Simulation summary

At the DFT-PBEsol level, MgPt2Ni (Cmmm) shows a calculated VBM–CBM gap of 0.00 eV.
At the DD-RSH-CAM level, ordered ZnPSe2.5S0.5 (P1) shows a calculated VBM–CBM gap of 2.75 eV.
At the TPSSh level, rhombohedral boron nitride (+3% uniaxial strain along [11-20]) shows a calculated VBM–CBM gap of 4.85 eV. When unstrained BN (3-layer polytype, R3m) is measured, the optical gap is 5.95 eV (8 K, micro-photoluminescence).
At the DFT-HSE06 level, Ga2At3 (I41/amd) (-0.75% biaxial strain in the (110) plane) shows a calculated VBM–CBM gap of 0.00 eV.
According to DFT-HSE06, SrCaCdAsSb (Cmc2_1) (-1% uniaxial strain along [100]) has a calculated VBM–CBM gap of 1.15 eV.
At the DFT-HSE06 level, ordered Sn2CdSe0.5Te2.5 (P3m1) (on the lattice of Sn4Ge2SeTe5) shows a calculated VBM–CBM gap of 0.00 eV.
According to DFT-HSE06, PbCdSn2Sb4 (I-4) (+1.6% biaxial strain in the (001) plane, other dimensions held) has a calculated VBM–CBM gap of 0.00 eV.
According to DFT-HSE06, ordered Sn0.25Si0.25Ge0.5 (R3m) (at 1 GPa) (remark: doubtful) has a calculated VBM–CBM gap of 0.31 eV.
At the r²SCAN+rVV10 level, Ni3Co2Cu (P-3m1) (on the lattice of Ti3Co2Cu) shows a calculated VBM–CBM gap of 0.00 eV.
According to DFT-PBEsol, VPt (P4/mmm) (+2% uniaxial strain along [001]) has a calculated VBM–CBM gap of 0.00 eV.
At the r²SCAN+D3(BJ) level, Au3SbSeTe3 (R3m) shows a calculated VBM–CBM gap of 0.00 eV.
According to AM05, ordered CsTa0.5Nb0.5O3 (Imm2) has a calculated VBM–CBM gap of 3.97 eV.
According to DFT-HSE06, Au2ZnSiS4 (Pmn21) has a calculated VBM–CBM gap of 2.45 eV.
At the QSGW level, O (oxygen) (P4_2/mnm) (at 3 GPa) shows a calculated VBM–CBM gap of 8.52 eV.
According to DFT-r2SCAN, Ba4Ge3O10 (I4/mmm) (+0.75% uniaxial strain along [110]) has a calculated VBM–CBM gap of 1.01 eV.
According to sX-LDA, SrCaMgPSb (Cmc21) (on the lattice of SrCaMgAsSb) has a calculated VBM–CBM gap of 1.21 eV.